Computed values

Compound, Space group, System, Theory, Remark, Result, experimental value
3C-silicon carbide, -, "(110) surface plane, hydrogen-terminated film, 7.8 Å thick", LDA, doubtful: it includes the strain energy of another functional's geometry, E_surf with the bulk solid and H₂ molecules as reference states -0.189 J m-2, -
wolframite indium niobate, -, -, MACE-MPA-0 (machine-learned potential), -, V/N 12.6 Å^3/atom, volume 11.96 Å³/atom (diffraction)
TaVO5, P21/m, "(010) surface, 7.4 Å film", HSE06, -, electron affinity χ 4.59 eV, -
SnCd2Se2Te, P3m1, "S substituting for Se (next to 3 Cd and 3 Sn), 1 in 8", PBEsol, -, substitution energy E_sub 0.01 eV, -